Simulation summary

Calculations on HfNi$_{4}$Li in No. 216 with r2SCAN yield a cell volume per atom of 12.5 Å^3/atom.
When UO3 (P21) is measured, the band gap is 2.17 eV (experimental value quoted from Idriss). Calculations on alpha-UO$_{3}$ in No. 164 with DD-r²SCANH yield a theoretical min. direct gap of 3.270 eV.
Calculations on NaHF2 in R-3m with LC-ωPBE yield a theoretical min. direct gap of 14.76 eV.
Measurements on PdSi (Pnma) find a volume of 14.65 Å³/atom (diffraction). With r2SCAN, we obtain for MnP-type PdSi in Pnma a cell volume per atom of 14.8 Å^3/atom.
Calculations on TiPt7 in I4/mmm (-0.5% biaxial strain in the (001) plane) with EAM (force field) yield a total energy per atom referenced to zero strain of 0.474 meV atom⁻¹ and a mean biaxial stress (tension positive) of -1.014 GPa.
With HSE06, we obtain for Zn$_{5}$HgS$_{6}$ in No. 1 a strong optical absorption onset E$_{onset}$ at 10 μm⁻¹ of 3.427 eV, a R(589 nm) of 22.65 %, an optical constant n at 589 nm of 2.817, an Im(ñ) at 589 nm of 0.000, an optical constant n at 193 nm of 2.590 and an Im(ñ) at 193 nm of 2.018.
With r2SCAN, we obtain for Hf2TiPd2Ni2Sb4 in Pm (at 16 GPa) a cell volume per atom of 17.2 Å^3/atom.
Calculations on VSnS3Se in Ima2 (+1% biaxial strain in the (001) plane) with r2SCAN yield a DOS within ~0.4 eV of E$_{F}$ of 0.455 states/eV per atom, a spin polarization around the Fermi energy of 65.24 %, a highest spin moment of any atom of 1.267 Bohr magnetons, a total energy per atom referenced to zero strain of 1.082 meV atom⁻¹ and a mean biaxial stress (tension positive) of 0.816 GPa.
With rev-vdW-DF2, we obtain for HfSnPtS$_{6}$ in No. 162 a CBM effective mass of 0.88 mₑ.
Calculations on Hf2ZnAl in P4/mmm with PBEsol (remark: without LO-TO splitting) yield a maximum zone-center phonon frequency (no LO-TO splitting) of 289 cm^-1.
Calculations on Si$_{3}$Ge$_{5}$O$_{16}$ in No. 1 (at 6 GPa) with vdW-DF2 yield a theoretical band gap of 4.05 eV.
Calculations on PbHgSe$_{2}$ in No. 156 with r2SCAN yield a cell volume per atom of 30.2 Å^3/atom.